Simulation summary

Within GGA-PBEsol, ZnHgCdSe$_3$ (Imm2) is found to have a cell parameter a of 4.188 angstrom, a length of lattice vector b of 4.193 angstrom and a c of 18.04 angstrom.

A neutral Al antisite on the In site in hexagonal In₂GaAlO₆ (P6̄m2, No. 187) (30-atom supercell) was studied in HSE06@PBE, where its theoretical max. energy gap near E$_F$ equals 3.372 eV and its theoretical E$_{gap}$ (HOMO-LUMO) equals 3.372 eV.

Ti$_2$Ag$_2$SiGe (100) (Pmn2$_1$) (7.6 Å slab) was studied in GGA-PBEsol, where its electron work function equals 4.3 eV.

Within GGA-PBE, the point defect V$_\text{Pb}$ (q = 0) (site 1 of 2) in MgGePb$_2$N$_4$ (I$\bar{4}$) (32-atom supercell) is found to have a density of electronic states g(E) within roughly 0.4 eV on either side of the Fermi level of 0.206 states/eV per atom.

AlBN$_2$ (P3m1) was studied in r2SCAN meta-GGA, where its theoretical band gap equals 4.9 eV.

Within r2SCAN+rVV10, Ru$_2$P (111) (Fm$\bar{3}$m) (15.8 Å slab) (remark: doubtful: it includes the strain energy of another functional's geometry) is found to have a surface formation energy of 2.2 J/m².

The point defect V$_\text{N}$ (q = 0) in Nb$_2$CN (R$\bar{3}$m) (28-atom supercell) was studied in GGA-PBE, where its density of electronic states g(E) within roughly 0.4 eV on either side of the Fermi level equals 0.336 states/eV per atom.

Within DFT-LDA, the (111) surface of IrSn2 (Fm-3m) (3.7 Å film) is found to have an electron work function of 4.4 eV.

The point defect V$_\text{Hf}$ (q = 0) (next to 3 Se and 3 Te) in Hf$_2$SSe$_2$Te (P3m1) (24-atom supercell) was studied in r2SCAN+D3(BJ), where its average outward movement of the atoms coordinating the defect site equals 0.102 angstrom and its max. displacement of host atoms equals 0.419 angstrom.

A sheet of monoclinic InSe (C2/m) (4 layers) was studied in LAK, where its theoretical band gap equals 1.9 eV. When InSe (gamma, layered, R3m) is measured, the optical gap is 1.69 eV (few layers, 3 layers, 300 K, photoluminescence).

Within PBE+D3(BJ), P substituting for S (next to 3 W) in NbWS4 (P-6m2) (1 in 16) is found to have a ΔE$_{sub}$ of 1.8 eV.

Within r2SCAN meta-GGA, Ta$_5$As$_4$ (110) (I4/m) (13.8 Å slab) is found to have a density of electronic states g(E) within roughly 0.2 eV on either side of the Fermi level of 0.398 states/eV per atom.

Within r2SCAN meta-GGA, a freestanding sheet of PtS$_2$ (P$\bar{3}$m1) (4 layers thick) is found to have a CBM depth below vacuum of 5.0 eV.

MnVB$_8$ (P2/m) was studied in MACE-MPA-0 (machine-learned potential), where its average volume per atom equals 8 A^3/atom.

The point defect Se$_\text{As}$ in In$_3$AsSb$_2$ (P$\bar{3}$m1) (sublattice concentration 1/4) was studied in WC (remark: doubtful: it includes the strain energy of another functional's geometry), where its ΔE$_{sub}$ equals -0.9 eV.

ZrN (10$\bar{1}$0) (P6$_3$/mmc) (8.2 Å slab) was studied in GGA-PBEsol, where its surface formation energy equals 2.4 J/m².

Within r2SCAN meta-GGA, Mo3CrN4 (P-3m1) (remark: doubtful) is found to have an average volume per atom of 10 A^3/atom.

Al$_3$NPSb (010) (Cm) (3.6 Å slab) was studied in GGA-PBEsol, where its surface formation energy equals 0.5 J/m².

Within HSE06@PBE, beta-AlGaO$_3$ (110) (11.6 Å slab) is found to have a CBM depth below vacuum of 3.5 eV.

Pd$_2$CoMn (Pmmm) was studied in PET-OMat-S (machine-learned potential), where its average volume per atom equals 14 A^3/atom.

Within r2SCAN meta-GGA, SnSi2Ge (Fmm2) (remark: doubtful: so small a gap may close between the k-points) is found to have a theoretical band gap of 0.1 eV.

ordered Hf$_{0.5}$Zr$_{0.5}$Br$_4$ (P2) was studied in PBE+D3(BJ) (remark: doubtful), where its conduction-band effective mass equals 5.10 m₀.

Within PET-OMat-S (machine-learned potential), ordered Si$_{1.5}$Ge$_{1.5}$N$_4$ (C2) is found to have an average volume per atom of 11 A^3/atom.

Within GGA-PBEsol, Ti$_2$ZrSi$_3$O$_{12}$ (P1) (remark: doubtful) is found to have a hole eff. mass (directional harmonic avg.) of 3.409 m₀.

A (110) thin film of AuHf$_2$ (~9 Å thick, outermost Au replaced by Zn) was studied in GGA-PBEsol, where its electron work function equals 4.1 eV.

A neutral Bi vacancy in LiBiO3 (R-3) (40-atom cell) was studied in r2SCAN meta-GGA, where its average outward movement of the atoms coordinating the defect site equals 0.228 angstrom and its max. displacement of host atoms equals 0.351 angstrom.

CuCoSi$_2$ (010) (Pmn2$_1$) (5.2 Å slab) was studied in DFT-LDA, where its density of electronic states g(E) within roughly 0.2 eV on either side of the Fermi level equals 0.742 states/eV per atom.

Within GGA-PBE, a (010) thin film of AlGa$_2$AsSb$_2$ (approximately 9 Å in thickness, {100}-oriented with respect to the parent tetragonal axes) is found to have an IP of 4.7 eV.

Within LDA+U, W$_2$CuLiNaO$_8$ (P1) is found to have an average volume per atom of 11 A^3/atom.

Within PET-OMat-S (machine-learned potential), Ga$_2$InPAs$_2$ (11$\bar{2}$0) (P3m1) (4.1 Å slab) is found to have a surface formation energy of 0.4 J/m².

Within PBE+D3(BJ), the point defect W$_\text{Mo}$ (q = 0) (site 2 of 3) in Mo$_3$WS$_6$Se$_2$ (P3m1) (36-atom supercell) is found to have an average outward movement of the atoms coordinating the defect site of 0.000 angstrom and a max. displacement of host atoms of 0.004 angstrom.

Within r2SCAN meta-GGA, a neutral Sr vacancy in SrAlGeH (P3m1) (36-atom cell, from the pure elements) is found to have a formation energy E$_f$ of 4.8 eV.